In2AlN2As (space group P3m1)
functional: DFT (r2SCAN)
volume: 17.5 Å³/atom

CuPtSn8 (space group C222)
functional: HISS
volume: 23.5 Å³/atom

Hf1 N2 Ti2 (space group Immm), under an applied pressure of 7.5 GPa
functional: vdW-DF3-opt2
volume: 11.8 Å³/atom

Ag1 In1 S4 Zn2 (space group I-42m)
functional: hybrid DFT (HSE06)
volume: 22.2 Å³/atom

Au2 Ta1 Ti3 (space group Amm2)
functional: HISS
volume: 17.0 Å³/atom

Al3 Cu1 Pt1 Ru1 (space group I4/mmm)
functional: PET-MAD-S 1.6 (machine-learned potential)
volume: 13.4 Å³/atom

Sn1 Te1 (space group R-3m), +1.5% isotropic strain within the (0001) plane
functional: optB88-vdW
volume: 36.6 Å³/atom
experiment: unstrained Sn1 Te1 (Fm-3m): volume = 31.45 Å³/atom (diffraction)

Ca2 Ga1 In1 N2 (space group P4mm), under an applied pressure of 6 GPa
functional: DFT (r2SCAN)
volume: 16.0 Å³/atom

Mo2 Nb1 Si6 (space group C222)
functional: MS-B86bl
volume: 13.7 Å³/atom

Al1 As5 Ga1 In3 (space group R3m)
functional: vdW-DF3-opt2
volume: 26.6 Å³/atom

Cd1 Ni4 Sb1 (space group C2/m)
functional: r2SCAN+rVV10
volume: 13.2 Å³/atom

Hf1 Ni1 (space group P4/nmm)
functional: HISS
volume: 16.3 Å³/atom

Ga1 Ge1 Ni2 (space group P63/mmc)
functional: DFT (r2SCAN)
volume: 12.8 Å³/atom

Zn4STe3 (space group Pmm2)
functional: r2SCAN+D3(BJ)-ATM
volume: 25.8 Å³/atom

PtSnTe3S (space group P3m1), -1% uniaxial strain along [11-20]
functional: r2SCAN+D3(BJ)
volume: 26.2 Å³/atom

Cs1 N3 (space group P4/mmm)
functional: SCAN
volume: 22.6 Å³/atom

D022 TiAl3
functional: rMS-RPBEl
volume: 16.0 Å³/atom

Ba4 Cd1 Te5 (space group I4/mmm)
functional: DFT (r2SCAN)
volume: 41.4 Å³/atom

C3 In2 N6 (space group C2/m)
functional: DFT (r2SCAN)
volume: 11.6 Å³/atom

NbO-type WN, -1% isotropic strain within the (001) plane
functional: LAK
volume: 11.6 Å³/atom
experiment: unstrained WN (P-6m2): volume = 10.23 Å³/atom (diffraction)

Sn2P2TeSe (space group Imm2)
functional: DFT (PBEsol)
volume: 24.8 Å³/atom

Be3 Mg1 Te4 (space group P-43m)
functional: DFT (PBEsol)
volume: 24.7 Å³/atom

Ag2SnSTe2 (space group Cmc21)
functional: DFT (PBEsol)
volume: 29.1 Å³/atom

Sr2MnO3 (space group Immm), +0.5% uniaxial strain along [010]
functional: rigid-ion Morse (force field)
remark: doubtful: it relaxed to a cell whose proportions differ from the given one's by over 8%
volume: 15.6 Å³/atom